Compound  Space group  Case  Theory  Volume [Å³ per atom]  observed
NbSn2  Fddd  under uniaxial strain of -2.4% in the [001] direction  PET-MAD-S 1.6 (machine-learned potential)  22.2  unstrained NbSn2 (Fddd): volume 22.12 Å³/atom (diffraction)
BiBr3  P2_1/c  -  LDA  33.5  volume 33.01 Å³/atom (diffraction)
AuCr2MnO4  C2/m  -  PBE  11.9  -
ScTlMo2O8  P-3m1  -1.2% uniaxial strain along [0001]  PET-OMat-S (machine-learned potential)  18.9  -
YLaAl2O6  P-3m1  -  MACE-MPA-0 (machine-learned potential)  12.9  -
3R-TaS2  -  -  LDA  18.2  TaS2 (Fmm2): volume 35.06 Å³/atom (diffraction)
MgCdCo4O8  F-43m  -  CHGNet 0.3.0 (machine-learned potential)  10.5  -
thortveitite-type In2Si2O7  -  under biaxial strain of +2.25% in the (100) plane  PET-OMAD-S (machine-learned potential)  12.3  unstrained In2Si2O7 (C2/m): volume 11.89 Å³/atom (300 K, diffraction)
Hf2ZrS6  Immm  -  PBE  20.2  -
MgAuN  F-43m  -  PBE  14.5  -
CaZn3O4  I-42m  -  r²SCAN  13.1  -
Cd8S7Se  P3m1  under uniaxial strain of +4.5% in the [1-100] direction  PBEsol+D3(BJ)  25.0  -
Gd3Pd7P4  C2/m  -  PBE+U  17.1  volume 16.67 Å³/atom (293 K, diffraction)
orthorhombic BaTiO3  -  under biaxial strain of +1% in the (001) plane  PBE  13.8  unstrained BaTiO3 (Amm2): volume 12.87 Å³/atom (diffraction)
Cd2SeTe  P-4m2  -  BLYP  35.0  -
Sn3ZnO4  Cm  -  rev-vdW-DF2  16.6  -
TiTaIr4  F-43m  -  PBE  16.1  -
AgCu5Sn2  Pm  +2% biaxial strain in the (100) plane  MACE-MPA-0 (machine-learned potential)  15.6  -
Ag  Fm-3m  at 4.5 GPa  SCC-DFTB (tight binding)  18.5  Ag (Fm-3m) at ambient pressure: volume 16.87 Å³/atom (diffraction)
B3N2P  Imm2  under uniaxial strain of -0.8% in the [100] direction  r²SCAN  7.7  -
Sr2ZrTiO6  Amm2  at 6 gigapascals  PBEsol  12.7  -
Al4PAs2Sb  Pm  -  GFN1-xTB (tight binding)  22.3  -
Zr2TaCo2Si3  Cmc2_1  -  PET-OMat-S (machine-learned potential)  15.0  -
ZrHfO4  I-4m2  -  MACE-MPA-0+D3(BJ) (machine-learned potential)  14.4  -
epsilon-Ag2V4O11  -  -  SevenNet-0+D3(BJ) (machine-learned potential)  12.3  volume 12.13 Å³/atom (diffraction)
ZnSiO3  C2/m  -  PBE  9.8  ZnSiO3 (C2/c): volume 11.05 Å³/atom (diffraction)
Cu3Ag3Sn2  P4mm  under biaxial strain of -3% in the (001) plane  MACE-MPA-0 (machine-learned potential)  17.1  -
CdHg2Te3  Imm2  +1.2% biaxial strain in the (001) plane  PBEsol  34.7  -
Sc5Ga2N7  R-3m  -  PET-MAD-S 1.6 (machine-learned potential)  10.7  -
W4Ag  I4/m  -  EAM (force field)  16.5  -
Cd2Hg3S3Se2  R3m  -  Stillinger-Weber (force field)  26.2  -
BiOBr  Pnma  under biaxial strain of +0.75% in the (001) plane  r²SCAN  22.7  unstrained BiOBr (P4/nmm): volume 20.64 Å³/atom (diffraction)